Calculations on wurtzite BP [P6$_{3}$mc] (under biaxial strain of +2% in the (0001) plane, other dimensions fixed) with HSE06@PBE yield a calculated VBM–CBM gap of 1.9 eV. In the lab, unstrained BP (zinc blende, F-43m) shows a band gap of 2.0 eV. With HSE06 hybrid DFT, we obtain for a two-dimensional structure of GeSe a calculated lowest direct band-gap energy E$_{dir}$ of 1.562 eV. Calculations on rhombohedral Ni$_{3}$Sn [R-3m] with GGA-PBE yield a net spin moment of 0.3 μB/atom. Calculations on Fe [I4/mmm] (-3.6% biaxial strain in the (110) plane) with GGA-PBE yield a cell length a of 2.422 Å, a lattice parameter c of 3.548 Å, a crystal density of 8.939 g/cc, an average nearest-neighbour interatomic distance of 2.422 Å, a min. Fe–1NN distance of 2.422 Å and a maximum first-shell bond length around iron of 2.508 Å. As measured, unstrained Fe (cubic) has a density of 7.9 g/cm³. Calculations on orthorhombic Co$_{5}$Cu$_{3}$ [Fmm2] with MEAM (force field) (remark: without LO-TO splitting) yield a highest optical phonon frequency at Γ of 252 cm^-1. With vdW-DF-C09, we obtain for cubic perovskite PbSnO$_{3}$ (under uniaxial strain of -1% in the [001] direction) a calculated VBM–CBM gap of 1.1 eV. As measured, unstrained PbSnO3 (Fd-3m) has a band gap of 2.8 eV (powder, UV-vis diffuse reflectance). Calculations on K5Cl4I [R-3m] (at 4 GPa) with GGA-PBEsol yield an average volume per atom of 28 A^3/atom. With GGA-PBEsol, we obtain for monoclinic VCuI$_{2}$F [C2/m] (1.5 GPa) (remark: doubtful: differences from other cells or methods may come from unequal k-meshes, smearings or other settings) a largest local spin magnetic moment μ$_{spin}$ of 1.884 μB. Calculations on orthorhombic Sn$_{3}$ZnO$_{4}$ [Pmm2] (under biaxial strain of +3% in the (001) plane, other dimensions fixed) with PBE+D3 yield an E$_{strained}$ − E$_{unstrained}$ of 14.61 meV per atom and a ⟨σ$_{∥}$⟩ (tension positive) of 4.090 GPa. With rev-vdW-DF2, we obtain for TeI2 [P42/mnm] a calculated VBM–CBM gap of 0.5 eV. Calculations on orthorhombic MnVO$_{4}$ [Pmn2$_{1}$] (+2.25% [100]/[001] shear strain) with HSE06 hybrid DFT yield a net spin moment of 0.7 μB/atom. With GGA-PBE, we obtain for MgBi2SnO6 [Cm] (at 2.5 GPa) an average volume per atom of 14 A^3/atom. With GGA-PBEsol, we obtain for tetragonal ordered Cd$_{0.5}$Zn$_{0.5}$S [P-4m2] (+2% [110] uniaxial strain, lateral dimensions fixed) a harmonic mean of the directional hole effective masses of 0.325 m₀, an E$_{strained}$ − E$_{unstrained}$ of 2.537 meV per atom and a uniaxial tensile stress (negative in compression) of 1.872 GPa. With GGA-PBE, we obtain for Hf4SnGeSi2O16 [P-4m2] (+1.5% biaxial strain in the (001) plane, other dimensions held) a CBM effective mass of 0.68 m₀. With GGA-PBEsol, we obtain for fcc Ru a C44 of 270.9 GPa, a VRH Poisson's ratio of 0.253, a longitudinal wave velocity of the polycrystalline aggregate of 7.045 km/s, a shear sound speed (polycrystalline) of 4.051 km/s and a Debye temperature Θ$_{D}$ from the average sound velocity of 563.3 K. Experiment gives Ru (A3, P63/mmc) a Debye temperature of 580 K. Experiment gives Ru (hcp, P63/mmc) a Poisson's ratio of 0.25 (298 K, annealed), a longitudinal speed of sound of 6530 m/s (293 K) and a transverse speed of sound of 3740 m/s. Calculations on hexagonal YBaPI$_{2}$ [P-6m2] (6 GPa) with rVV10 (remark: doubtful: the gap is so narrow that the bands may be inverted) yield a harmonic mean of the directional hole effective masses of 0.128 m₀. Calculations on ZrTi2NbSi8 [Amm2] with GGA-PBEsol yield an average volume per atom of 15 A^3/atom. With GGA-PBE, we obtain for BaSrHf2O6 [P4/mmm] (+1.5% shear strain between [110] and [001]) (remark: doubtful) a harmonic mean of the directional hole effective masses of 1.271 m₀. Calculations on hexagonal HfRuN$_{2}$ [P-6m2] with PW91 (remark: doubtful) yield an average electron speed at the Fermi level of 2.657 10⁵ m/s. With SCAN, we obtain for monoclinic CrPdOSe [Pm] a net spin moment of 0.0 μB/atom. With r2SCAN meta-GGA, we obtain for In7AlAs8 [Pmm2] (+1.5% biaxial strain in the (001) plane) a calculated lowest direct band-gap energy E$_{dir}$ of 0.209 eV. Calculations on Hg3ZnTe4 [Cmmm] with r2SCAN meta-GGA yield an E$_{f}$ of -0.1 eV/atom. With GGA-PBE, we obtain for a two-dimensional structure of AlSb (uniaxial strain of +1.5% in the sheet plane, transverse to the shortest primitive vector) (remark: doubtful) an E$_{strained}$ − E$_{unstrained}$ of -0.974 meV per atom. With revPBE+D3(BJ), we obtain for orthorhombic SnGeSi$_{2}$O$_{8}$ [Pmmm] an average volume per atom of 9 A^3/atom. Calculations on cubic CsMoF$_{3}$ [Pm-3m] with DFT-LDA yield a density of states N(E) averaged over approximately E$_{F}$ ± 0.2 eV of 1.033 states/eV per atom. Calculations on trigonal ordered Si$_{0.5}$Ge$_{0.5}$ [P-3m1] (-4.5% [0001] uniaxial strain, lateral dimensions fixed) with DFT-LDA yield a lowest q = 0 optical phonon frequency ν$_{opt}$ (minus sign if imaginary) of 57.65 cm^-1. Calculations on Ni3Sn2In2 [C2/m] with PET-OMat-S (machine-learned potential) yield an E$_{f}$ of -0.2 eV/atom. With TPSS, we obtain for hexagonal Hf$_{2}$ZrMoN$_{4}$ [P-6m2] (P-6m2 chemical order, 14% hetero-pairs) (remark: doubtful: it includes the strain energy of another functional's geometry) a relative energy vs. P3m1 ordering of 3.174 meV per atom. Calculations on orthorhombic TaW [Cmmm] (-1.2% (100) biaxial strain) with CHGNet 0.3.0 (machine-learned potential) yield a lowest q = 0 optical phonon frequency ν$_{opt}$ (minus sign if imaginary) of 46.49 cm^-1. Calculations on tetragonal CsRbPb$_{2}$Cl$_{6}$ [P4/mmm] with GGA-PBE yield a CBM effective mass of 0.28 m₀. With GGA-PBEsol, we obtain for TaNbN2 [P-6m2] (+1.5% uniaxial strain along [11-20]) an average volume per atom of 11 A^3/atom. Calculations on cadmoselite (CdSe) (under uniaxial strain of -1% in the [0001] direction) with GGA-PBEsol yield a cell length a of 4.310 Å, a lattice parameter c of 6.942 Å, a crystal density of 5.692 g/cc, an average nearest-neighbour interatomic distance of 2.627 Å, a min. Cd–1NN distance of 2.627 Å and a maximum first-shell bond length around cadmium of 2.628 Å. Experimentally, unstrained CdSe (hexagonal, P63mc) has a density of 5684 kg/m³ (single crystal, 298 K). Experimentally, unstrained CdSe (wurtzite, P63mc) has a = 4.3, c = 7.002 Å.